Task: estimate the MACE-MPA-0 (machine-learned potential) result for antiperovskite Ti3InN (+3% axial strain in the [001] direction).
Answer: lowest optical phonon at the zone centre (negative if imaginary) 120.0 cm⁻¹

Q: What does PET-OMAD-S (machine-learned potential) give for diindium pentatelluride (In2Te5) (I4/m, no. 87)?
A: The bulk modulus is 22 GPa.

Task: estimate the DFT (PBEsol) result for FeSi-type chromium monogermanide.
Answer: lowest optical phonon at the zone centre (negative if imaginary) 134.5 cm⁻¹

Q: What does HSE12s give for platinum digermanide (PtGe2) (Fm-3m, no. 225)?
A: The elastic constant C44 is 16.08 GPa, the Poisson's ratio (Hill average) is 0.437, the longitudinal speed of sound in a polycrystal is 3.860 km/s, the transverse speed of sound in a polycrystal is 1.289 km/s and the elastic Debye temperature is 166.8 K.

Q: What does DFT (PBEsol) give for ordered ZnZr0.5Ti0.5 (P4mm, no. 99)?
A: The calculated band gap is 0.00 eV.

Q: What does DFT (PBEsol) give for MgAl2O4 spinel (Fd-3m) (+2.4% uniaxial strain along [111]) (remark: without LO-TO splitting)?
A: The highest zone-center phonon is 730 cm⁻¹.
In the lab, unstrained MgAl2O4 (cubic spinel, Fd-3m) shows a highest zone-centre phonon of 782 cm⁻¹ (single crystal, Raman spectroscopy).

Task: estimate the HSE06 hybrid DFT result for Ti2PdCu (P4/mmm, no. 123).
Answer: density of states within about 0.2 eV of the Fermi level 0.727 states/eV per atom, mean Fermi velocity 3.221 10⁵ m/s, shear modulus (Hill average) 45.52 GPa, Young's modulus (Hill average) 124.5 GPa, elastic constant C11 209.4 GPa and elastic constant C12 128.2 GPa

Task: estimate the r2SCAN meta-GGA result for ordered Al0.5Ga0.5Sb (P-4m2, no. 115).
Answer: density 4.843 g/cm³, mean distance to the nearest neighbour 2.664 Å, mean distance from Ga to its 4 nearest neighbours 2.662 Å and mean distance from Al to its 4 nearest neighbours 2.670 Å

Task: estimate the AM05 result for SrAuAs (P-6m2).
Answer: formation energy -0.88 eV per atom

Task: estimate the SevenNet-l3i5 (machine-learned potential) result for Nb4SiC2Sb (P-6m2).
Answer: elastic constant C44 67.76 GPa, Poisson's ratio (Hill average) 0.337, longitudinal speed of sound in a polycrystal 5.777 km/s, transverse speed of sound in a polycrystal 2.863 km/s and elastic Debye temperature 386.1 K

Task: estimate the TM result for VRh (Cmmm) (+3% biaxial strain in the (100) plane).
Answer: density of states within about 0.2 eV of the Fermi level 0.696 states/eV per atom, mean Fermi velocity 2.592 10⁵ m/s, energy relative to the unstrained cell 23.83 meV/atom and mean in-plane stress, positive in tension 9.618 GPa

Q: What does BEEF-vdW give for LiTiPdAl (F-43m, no. 216)?
A: The electron effective mass is 1.82 electron masses.

Task: estimate the vdW-DF3-opt1 result for platinum (Pt) (I4/mmm, no. 139).
Answer: volume 15.4 Å³ per atom
Experiment gives Pt (Fm-3m) a volume of 15.08 Å³/atom (diffraction).

Q: What does HSE06 hybrid DFT give for OsTlCl6 (R-3m)?
A: The calculated band gap is 2.16 eV.

Task: estimate the DFT (PBEsol) result for CaTiB4 (P6/mmm, no. 191).
Answer: volume 10.0 Å³ per atom

Task: estimate the HSE06 hybrid DFT result for ordered CdS0.25Te0.75 (Amm2, no. 38).
Answer: calculated band gap 1.08 eV

Task: estimate the SevenNet-l3i5+D3(BJ) (machine-learned potential) result for Ba2LuAsO6 (Fm-3m, no. 225).
Answer: lowest optical phonon at the zone centre (negative if imaginary) 124.5 cm⁻¹

Task: estimate the DFT (PBEsol) result for NaIn3P2S2 (P-4m2, no. 115) (remark: doubtful).
Answer: static dielectric constant 10.3

Task: estimate the r2SCAN+SOC result for molybdenum diarsenide (MoAs2) (C2/m, no. 12) ((001)-plane biaxial strain: +0.8%).
Answer: density of states within about 0.2 eV of the Fermi level 0.352 states/eV per atom

Q: What does HSE06 hybrid DFT give for MgPb5SSe5 (P2/m) (+1.5% biaxial strain in the (001) plane)?
A: The volume is 27.9 Å³ per atom.

Q: What does r2SCAN meta-GGA give for BaRhGa3 (I4mm, no. 107)?
A: The calculated band gap is 0.00 eV.

Q: What does rVV10 give for SrAg4Sb2 (R-3m, no. 166) (+3% axial strain in the [11-20] direction)?
A: The volume is 24.5 Å³ per atom.
Measurements on unstrained SrAg4Sb2 (R-3m) find a volume of 23.19 Å³/atom (295 K, diffraction).

Q: What does PET-OMAD-S (machine-learned potential) give for Hf2RhGa (P4/mmm, no. 123)?
A: The lowest optical phonon at the zone centre (negative if imaginary) is 84.87 cm⁻¹.

Q: What does HSE03 give for Ta3W2Co (P4/mmm) (on the lattice of Ta3W2Mo)?
A: The density of states within about 0.2 eV of the Fermi level is 0.596 states/eV per atom.

Task: estimate the RS-DDH+SOC result for Sn3SeS5 (P3m1).
Answer: calculated smallest direct gap 2.023 eV

Q: What does SevenNet-l3i5 (machine-learned potential) give for Mg2OS (Cm)?
A: The lowest optical phonon at the zone centre (negative if imaginary) is 80.15 cm⁻¹.

Q: What does SevenNet-0 (machine-learned potential) give for NaRhS2 (P-3m1, no. 164)?
A: The lowest optical phonon at the zone centre (negative if imaginary) is 102.5 cm⁻¹.

Task: estimate the DFT (PBEsol) result for ZrCrAu8 (P4/m, no. 83).
Answer: lowest optical phonon at the zone centre (negative if imaginary) 60.57 cm⁻¹

Q: What does PET-OMat-S (machine-learned potential) give for MgGeN2 (I-42d) (at 9 GPa)?
A: The lowest optical phonon at the zone centre (negative if imaginary) is 250.8 cm⁻¹, the mean lattice thermal conductivity at 300 K is 61.89 W/(m K), the lattice thermal conductivity across the c axis at 300 K is 60.75 W/(m K), the lattice thermal conductivity along the c axis at 300 K is 64.17 W/(m K) and the mean lattice thermal conductivity at 300 K with a single isotope of each element is 68.78 W/(m K).

Task: estimate the r2SCAN+D3(BJ) result for Ga3AlP2As2 (Pmm2, no. 25) (pressurized to 1 GPa) (remark: without LO-TO splitting).
Answer: highest zone-center phonon 440 cm⁻¹

Task: estimate the r2SCAN meta-GGA result for CaHgO2 (R-3m, no. 166).
Answer: bulk modulus 76 GPa

Task: estimate the optB88-vdW result for AuSn2 (R-3m).
Answer: density of states within about 0.2 eV of the Fermi level 0.537 states/eV per atom and mean Fermi velocity 9.038 10⁵ m/s